Calculated properties

With r2SCAN+U, we obtain for KLi2MnF6 (R-3) (remark: the magnetic order is undecided) a maximum local magnetic moment of 4.29 μ_B, a volume magnetization μ_0M of 0.38 T and an energy change from FM to the most stable non-FM ordering of 0.0 meV per magnetic atom.
With r2SCAN meta-GGA, we obtain for the barium tantalum molybdenum oxide Ba2TaMoO6 (P-6m2, hexagonal) a maximum local magnetic moment of 1.23 μ_B, a volume magnetization μ_0M of 0.00 T and an energy change from FM to the most stable non-FM ordering of -77 meV per magnetic atom.
With GGA-PBE, we obtain for the chromium manganese boride Cr5MnB4 (P4/m, tetragonal) a maximum local magnetic moment of 1.52 μ_B, a volume magnetization μ_0M of 0.00 T, an absolute spin polarisation at the Fermi level of 0.0 % and an energy change from FM to the most stable non-FM ordering of -59 meV per magnetic atom.
With HSE06 hybrid DFT, we obtain for the manganese palladium fluoride MnPd2F6 (R3, rhombohedral) a maximum local magnetic moment of 4.24 μ_B, a volume magnetization μ_0M of 0.43 T and an energy change from FM to the most stable non-FM ordering of 12 meV per magnetic atom.
With GGA-PBE, we obtain for Eu2AlF7 (C2/m) a maximum local magnetic moment of 6.70 μ_B, a volume magnetization μ_0M of 1.00 T and an energy change from FM to the most stable non-FM ordering of 0.0 meV per magnetic atom.
Calculations on the lutetium manganese oxide Lu2Mn3O6 (P-1, triclinic) with r2SCAN+U yield a maximum local magnetic moment of 4.21 μ_B, a volume magnetization μ_0M of 0.00 T and an energy change from FM to the most stable non-FM ordering of -35 meV per magnetic atom.
Calculations on VNBr2 (Pmmn, orthorhombic) with r2SCAN+rVV10 yield a maximum local magnetic moment of 1.77 μ_B, a volume magnetization μ_0M of 0.00 T and an energy change from FM to the most stable non-FM ordering of -166 meV per magnetic atom.
Calculations on Rb2AgFeCl6 (R-3m) with r2SCAN+U+rVV10 yield a maximum local magnetic moment of 4.07 μ_B, a volume magnetization μ_0M of 0.00 T and an energy change from FM to the most stable non-FM ordering of -20 meV per magnetic atom.
In the lab, UMn2Ge2 (I4/mmm) shows a net moment of 1.2 μB/atom (roughly, at a low temperature, by pulsed-field magnetisation, on a single crystal). Calculations on the uranium manganese germanide UMn2Ge2 (I4/mmm, tetragonal) with GGA-PBE yield a maximum local magnetic moment of 2.15 μ_B, a volume magnetization μ_0M of 0.19 T, an absolute spin polarisation at the Fermi level of 66 % and an energy change from FM to the most stable non-FM ordering of -56 meV per magnetic atom.
Calculations on the cadmium nickel fluoride Cd2Ni3F15 (R3, rhombohedral) with r2SCAN+U yield a maximum local magnetic moment of 2.15 μ_B and a volume magnetization μ_0M of 0.14 T.
Calculations on manganese trichloride (C2/c, monoclinic) with r2SCAN+U yield a maximum local magnetic moment of 3.86 μ_B, a volume magnetization μ_0M of 0.52 T, an absolute spin polarisation at the Fermi level of 100 % and an energy change from FM to the most stable non-FM ordering of 12 meV per magnetic atom.
Calculations on Ca3MnAgBi3 intermetallic (Cc, monoclinic) with r2SCAN+rVV10 yield a maximum local magnetic moment of 4.24 μ_B, a volume magnetization μ_0M of 0.00 T and an energy change from FM to the most stable non-FM ordering of -32 meV per magnetic atom.
With r2SCAN meta-GGA, we obtain for TiAu2 intermetallic (Cmcm, orthorhombic) a maximum local magnetic moment of 0.69 μ_B, a volume magnetization μ_0M of 0.00 T, an absolute spin polarisation at the Fermi level of 0.0 % and an energy change from FM to the most stable non-FM ordering of -17 meV per magnetic atom.
With r2SCAN+U+rVV10, we obtain for Ra3Cr2WO9 (R-3m) a maximum local magnetic moment of 2.29 μ_B, a volume magnetization μ_0M of 0.00 T and an energy change from FM to the most stable non-FM ordering of -120.9 meV per magnetic atom.
Calculations on the barium osmium molybdenum oxide Ba2OsMoO6 (Fm-3m, cubic) with r2SCAN+U yield a maximum local magnetic moment of 1.53 μ_B and a volume magnetization μ_0M of 0.00 T.
With r2SCAN meta-GGA, we obtain for the magnesium nickel boride Mg2Ni6B (P4/mmm, tetragonal) a maximum local magnetic moment of 0.31 μ_B, a volume magnetization μ_0M of 0.08 T, an absolute spin polarisation at the Fermi level of 78 % and an energy change from FM to the most stable non-FM ordering of 4 meV per magnetic atom.
With r2SCAN+U, we obtain for the yttrium copper iron oxide Y4CuFe3O12 (P-1, triclinic) a maximum local magnetic moment of 3.93 μ_B, a volume magnetization μ_0M of 0.16 T and an energy change from FM to the most stable non-FM ordering of -96 meV per magnetic atom.
In experiments on MnCoGe (Pnma), the saturation moment per atom is 1.387 μB (polycrystal, 5 K, SQUID magnetometry). In experiments on MnCoGe (hexagonal Ni2In-type, P63/mmc), the ordered moment is 2.4 μB (for Mn, NMR). With r2SCAN meta-GGA, we obtain for MnCoGe (P-62m) a maximum local magnetic moment of 3.55 μ_B, a volume magnetization μ_0M of 1.39 T, an absolute spin polarisation at the Fermi level of 58 % and an energy change from FM to the most stable non-FM ordering of 112 meV per magnetic atom.
Calculations on the zinc manganese technetium oxide ZnMnTc2O6 (R3, rhombohedral) with r2SCAN meta-GGA yield a maximum local magnetic moment of 3.99 μ_B and a volume magnetization μ_0M of 0.54 T.
With r2SCAN meta-GGA, we obtain for Ca2LuNi9 intermetallic (R-3m, rhombohedral) a maximum local magnetic moment of 0.40 μ_B, a volume magnetization μ_0M of 0.18 T, an absolute spin polarisation at the Fermi level of 41 % and an energy change from FM to the most stable non-FM ordering of 20 meV per magnetic atom.
In experiments on FeMnP (Pnma), the ordered moment is 2.6 μB (for Mn). With GGA-PBE, we obtain for hexagonal FeMnP a maximum local magnetic moment of 2.76 μ_B, a volume magnetization μ_0M of 1.40 T, an absolute spin polarisation at the Fermi level of 78 % and an energy change from FM to the most stable non-FM ordering of 10 meV per magnetic atom.
With r2SCAN+U+rVV10, we obtain for CrCs2Cl4F2 (C2/m, monoclinic) (remark: the magnetic order is undecided) a maximum local magnetic moment of 1.66 μ_B, a volume magnetization μ_0M of 0.00 T and an energy change from FM to the most stable non-FM ordering of -1 meV per magnetic atom.
With r2SCAN+U+rVV10, we obtain for the iron chromium bromide FeCrBr4 (P21212, orthorhombic) a maximum local magnetic moment of 3.60 μ_B, a volume magnetization μ_0M of 0.00 T and an energy change from FM to the most stable non-FM ordering of -23.7 meV per magnetic atom.
Calculations on MnLi2N2H2 (Ibam, orthorhombic) with r2SCAN meta-GGA yield a maximum local magnetic moment of 3.68 μ_B, a volume magnetization μ_0M of 0.00 T and an energy change from FM to the most stable non-FM ordering of -511 meV per magnetic atom.